| crystal | symmetry | system | method | remark | static dielectric constant | observed |
|---|---|---|---|---|---|---|
| MgGeN2 | I-42d, tetragonal | - | DFT-PBEsol | - | 9.3 | - |
| AlLuO3 | P-6m2, hexagonal | - | r2SCAN+D3(BJ) | - | 10.0 | AlLuO3 (orthorhombic, Pnma): static permittivity = 12 (film, accumulation capacitance) |
| MgCd2F6 | P-31m | on the lattice of MgZn2F6 | DFT-r2SCAN | - | 8.5 | - |
| Li3Ag2AuF6 | C2/m, monoclinic | - | DFT-PBEsol | - | 8.4 | - |
| Ba3Be3As2PH3 | R3 | - | DFT-r2SCAN | - | 14.1 | - |
| ZnHOF | R3m, rhombohedral | starting from the R3m structure | DFT-r2SCAN | - | 6.9 | - |
| CuInSO | C2/m, monoclinic | - | r2SCAN+D3(BJ) | doubtful | 10.0 | - |
| Mg2TaN3 | C2/c | - | DFT-PBEsol | - | 22.4 | - |
| ordered Sr2OI1.5Br0.5 | Cm, monoclinic | - | DFT-r2SCAN | - | 10.3 | - |
| ordered K0.5Na0.5SnBr3 | R3, rhombohedral | - | DFT-r2SCAN | - | 10.5 | - |
| SrCdH2O2F2 | Pm | - | DFT-r2SCAN | - | 7.7 | - |
| Rb2Li2HfSe4 | C222 | - | DFT-PBEsol | - | 9.4 | - |
| ordered MgAl1.5Ga0.5O4 | Cm, monoclinic | - | DFT-PBEsol | - | 16.7 | - |
| Ba2SrO3 | Immm, orthorhombic | - | DFT-PBEsol | - | 53.6 | - |
| ordered Cs0.5K0.5Br0.5I0.5 | R3m, rhombohedral | - | DFT-PBEsol | - | 5.7 | - |
| Ba2SH2 | P-3m1, trigonal | - | DFT-PBEsol | - | 10.8 | - |
| In6WO12 | R-3 | +3% biaxial strain in the (0001) plane | DFT-r2SCAN | - | 66.4 | - |
| Be3Zn3S5Se | P3m1, trigonal | - | DFT-PBEsol | - | 8.5 | - |
| KLiZn3O4 | Cm, monoclinic | - | DFT-PBEsol | - | 11.4 | - |
| BeZn3S4 | P-43m, cubic | - | DFT-PBEsol | - | 8.6 | - |
| NaTlSeS2 | Cc, monoclinic | - | DFT-PBEsol | doubtful | 19.9 | - |
| BeZn2STeSe | C2, monoclinic | - | DFT-PBEsol | - | 10.1 | - |
| Ba2GaNbO6 | Fm-3m | - | DFT-PBEsol | - | 31.2 | - |
| Ga3P2Sb | Imm2, orthorhombic | - | DFT-PBEsol | doubtful | 15.3 | - |
| SrSiF6 | R-3, rhombohedral | - | DFT-r2SCAN | - | 4.1 | - |
| TlLiCa3O4 | Cm, monoclinic | - | DFT-r2SCAN | - | 19.6 | - |
| FrCdCl3 | Pm-3m, cubic | - | DFT-PBEsol | - | 11.4 | - |
| AgGaGeS4 | I-4, tetragonal | - | DFT-PBEsol | - | 9.5 | - |
| Y2ScCuAg2O6 | C2, monoclinic | - | DFT-r2SCAN | - | 11.3 | - |
| ordered Ba0.8Ca0.2S | R-3m, rhombohedral | - | DFT-PBEsol | - | 14.4 | - |
| Y2InAlS6 | R3 | - | DFT-r2SCAN | - | 18.0 | - |
| ordered Sc0.25Al0.75N | R3m, rhombohedral | -0.75% (0001) biaxial strain | DFT-PBEsol | - | 10.0 | Sc0.25Al0.75N (alloy, wurtzite, P63mc): static permittivity = 22 (film, along c, 300 K, capacitance-voltage) |